Simulation summary

rhombohedral gallium arsenide in R-3m, No. 166 by HSE06@PBE => calculated minimum direct band gap 1.154 eV [observed: GaAs (F-43m): band gap = 1.4 eV (300 K)]
rock-salt InN in Fm-3m, on the lattice of ZrN by DFT-PBE (remark: without LO-TO splitting) => top zone-centre optical mode 320 1/cm [observed: InN (F-43m): highest zone-centre phonon = 457 cm⁻¹ (film, Raman scattering)]
rhombohedral ordered SnS<sub>1.75</sub>Se<sub>0.25</sub> in R3m, No. 160, -2.4% biaxial (10-10) strain at constant perpendicular cell length by HSE06@PBE => calculated bandgap 1.41 eV
cubic germanium telluride in Fm-3m, No. 225 by DFT-HSE06 (remark: doubtful: the step to a band edge, which was taken from another method's bands, may not hold here) => calculated bandgap 0.37 eV [observed: GeTe (distorted rock salt, R3m): band gap = 0.6 eV]
orthorhombic Ru<sub>5</sub>Si<sub>3</sub> in Pbam, No. 55 by DFT-PBEsol => cell parameter a 5.208 Å, unit cell dimension b 9.768 Å, lattice parameter c 4.013 Å, crystallographic density D<sub>x</sub> 9.592 g/cc, average nearest-neighbour interatomic distance 2.421 Å, shortest Si nearest-neighbour distance 2.367 Å
orthorhombic Mg<sub>2</sub>HfPbO<sub>6</sub> in Amm2, No. 38 by HSE06@PBE => calculated bandgap 2.33 eV
monoclinic Sc<sub>2</sub>GeSiO<sub>7</sub> in Cm, No. 8, (001)-plane biaxial strain: +3% by DFT-PBEsol => maximum first-shell Ge–neighbour separation r<sub>max</sub> 1.757 Å, lattice strain perpendicular to the (001) planes -3.091 %
hexagonal diplatinum silicide in P6<sub>3</sub>/mmc, No. 194, pressure: 3 GPa by LAK => DOS within ~0.2 eV of E<sub>F</sub> 0.399 states/eV per atom